Formula  Symmetry  System  Method  Remark  Result  experimental value
norsethite BaMgC2O6  R-3m, No. 166  geometry optimized from trigonal R32  HSE06@PBE  -  calculated band gap 6.2 eV  -
L10 TiGa  -  at a pressure of 3 GPa  PBEsol  -  calculated band gap 0.0 eV  -
tetragonal calcium zirconium titanium oxide Ca2ZrTiO6  P4/mmm, No. 123  -  r2SCAN  doubtful  mh* (harmonic average over directions) 1.494 m₀  -
α-Si3N4  -  (0001)-plane biaxial strain: -2.25%  PBEsol  -  cell volume per atom 10 A^3/atom  unstrained Si3N4 (P31c): volume 10.49 Å³/atom (diffraction)
trigonal ordered Si0.5Ge0.5  P3m1, No. 156  -  PET-MAD-S 1.6 (machine-learned potential)  -  second-order elastic constant C44 41.43 GPa  -
trigonal ordered Ga0.5Al0.5P  P3m1, No. 156  uniaxially strained by -1.6% along [0001]  PET-MAD-S 1.6 (machine-learned potential)  -  cell volume per atom 20 A^3/atom  -
tetragonal C1 N2 Nb2 Zr1  I4/mmm, No. 139  (110)-plane biaxial strain: -1.5%  MACE-MPA-0 (machine-learned potential)  -  cell volume per atom 11 A^3/atom  -
In2GaAlSe6  R3  -  SevenNet-0 (machine-learned potential)  -  heat of formation -0.5 eV/atom  -
FeB-type TiSi  -  +3% (010) biaxial strain, out-of-plane dimension fixed  PBE  -  electronic density of states near the Fermi level (within about 0.2 eV) 0.351 states/eV per atom  -
tetragonal strontium tin zirconium oxide Sr2SnZrO6  P4/mmm, No. 123  -  PBE  -  a-axis length 4.152 angstrom; cell length c 8.235 angstrom; density 5.629 g/cm³; average nearest-neighbor distance 2.229 angstrom  -
trigonal As1 Cd2 I1  P3m1, No. 156  shear strain of +3% between the [0001] and [1-100] directions  revPBE+D3  without LO-TO splitting  top zone-centre optical mode 217 cm^-1  -
trigonal lithium gold chloride Li2AuCl3  P-3m1, No. 164  -  PBEsol  -  cell volume per atom 18 A^3/atom  -
hexagonal chromium silicide CrSi2  P6422, No. 181  uniaxially strained by +1.2% along [0001]  HSEsol  -  calculated band gap 1.4 eV  unstrained CrSi2 (P6222): band gap 0.3 eV (approximate value)
Pb6SnS7  R-3  -1% uniaxial strain along [11-20]  PBEsol  -  cell length c 10.23 angstrom; density 7.427 g/cm³; average nearest-neighbor distance 2.912 angstrom; shortest center-to-vertex distance in the S coordination polyhedron 2.887 angstrom; distance from S to its farthest first-shell neighbor 2.974 angstrom; strain averaged over the two transverse directions 0.373 %  -
wurtzite GaN  -  uniaxially strained by +1.2% along [1-100]  PBEsol  -  strain averaged over the two transverse directions -0.285 %  -
tetragonal CaTiO3  -  uniaxial ε_[100] = +2.25%, ε⊥ = 0  PBEsol  -  E_strain 5.094 meV/atom; uniaxial stress (tension positive) 6.432 GPa  -